First-principles data

Crystal, Symmetry, Case, Functional, Remark, Result, measured
ordered LaSn0.25Ge0.75, No. 8, -, SevenNet-l3i5 (machine-learned potential), -, bulk modulus 56 GPa, -
ordered Ta0.25Nb0.75Mo, No. 47, +1.6% uniaxial strain parallel to [010], optB88-vdW, -, "density of states within about 0.2 eV of the Fermi level 0.634 states/eV per atom; energy relative to the unstrained cell 2.929 meV/atom; uniaxial stress, positive in tension 3.259 GPa", -
CdBaSe2, No. 194, -, r2SCAN, -, formation energy -1.43 eV per atom, -
NbGe2, I4/mmm, -, MACE-MPA-0 (machine-learned potential), -, bulk modulus 159 GPa, -
ordered In0.25Ga0.75N, No. 160, sheared by +1.5% between the [1-100] and [11-20] axes, SevenNet-0 (machine-learned potential), without LO-TO splitting, highest zone-center phonon frequency 653 cm⁻¹, -
RbPN2, No. 227, -, PET-MAD-S 1.6 (machine-learned potential), without LO-TO splitting, highest zone-center phonon frequency 1275 cm⁻¹, -
PbZr3Ba4O12, No. 229, -, SevenNet-l3i5 (machine-learned potential), -, volume 15.6 Å³ per atom, -
CuNiLaCa, No. 38, -, HSE06, -, density of states within about 0.2 eV of the Fermi level 0.595 states/eV per atom; mean Fermi velocity 3.982 10⁵ m/s, -
TaCuAg2Te4, No. 111, P = 6 GPa, PBEsol, -, volume 24.8 Å³ per atom, -
L21 Zn2AgAu, -, -, r2SCAN, -, density 11.67 g/cm³; mean distance to the nearest neighbour 2.720 Å; lattice constant a 6.283 Å; mean distance from the Au site to its 8 nearest neighbours 2.720 Å, "a = 6.296 Å (L2_1 Cu2MnAl type, slow cooled to room temperature)"
ordered SrS0.25Se0.75, No. 65, -, PBEsol, -, calculated band gap 2.06 eV, -
Zn4BeMgS6, No. 156, -, r2SCAN, -, hole mass (harmonic mean over directions) 0.564 m_e, -
Mg2SiO4, No. 36, +1.2% isotropic strain within the (001) plane, MS0, -, "energy relative to the unstrained cell 2.559 meV/atom; mean in-plane stress, positive in tension 4.246 GPa", -
Cu2Ni3Co, No. 156, -, LAK, -, density of states within about 0.2 eV of the Fermi level 0.799 states/eV per atom; spin polarisation near the Fermi level -66.97 %; largest spin moment on one atom 1.991 μB, -
Al2In3As4Sb, No. 160, -, PET-OMat-S (machine-learned potential), -, lowest optical phonon at the zone centre (negative if imaginary) 31.31 cm⁻¹, -
IrFe3Sc2, No. 166, -, r2SCAN, doubtful, volume 15.3 Å³ per atom, -
TaNbSi2C4, P3m1, "-4.5% biaxial strain in the (10-10) plane, other dimensions held", r²SCAN+rVV10, -, calculated band gap 0.00 eV, -
OsSrLi2O6, No. 225, -, MACE-MPA-0 (machine-learned potential), -, volume 15.5 Å³ per atom, -
InTl2Rb3O6, No. 12, -, MACE-MPA-0 (machine-learned potential), -, shear modulus (Hill average) 28.91 GPa; Young's modulus (Hill average) 76.32 GPa; Poisson's ratio (Hill average) 0.320; longitudinal speed of sound in a polycrystal 3.918 km/s; transverse speed of sound in a polycrystal 2.016 km/s; elastic Debye temperature 261.2 K, -
B3P2Sb, No. 115, -, r2SCAN, without LO-TO splitting, highest zone-center phonon frequency 760 cm⁻¹, -
AlB2-type TiB2, No. 191, -, MS2, -, calculated band gap 0.00 eV, "band gap = 0 eV (a metal, no gap)"
cubic SrRuO3, Pm-3m, -, PBEsol, -, net magnetic moment 0.28 μB per atom, "SrRuO3 (orthorhombic perovskite, Pnma): saturation moment per atom = 0.32 μB (single crystal, magnetization)"
Nb3Si2, No. 127, -, r2SCAN, -, volume 15.9 Å³ per atom, -
Nb3Au, P4/mmm, -, WC, -, "density of states within about 0.2 eV of the Fermi level 0.965 states/eV per atom; mean Fermi velocity 3.636 10⁵ m/s; Drude plasma energy (mean over directions) 5.120 eV; Drude plasma energy (in the basal plane) 4.906 eV; Drude plasma energy (along c) 5.521 eV; resistivity times mean free path, ρλ (mean over directions) 8.853 10⁻¹⁶ Ω m²", -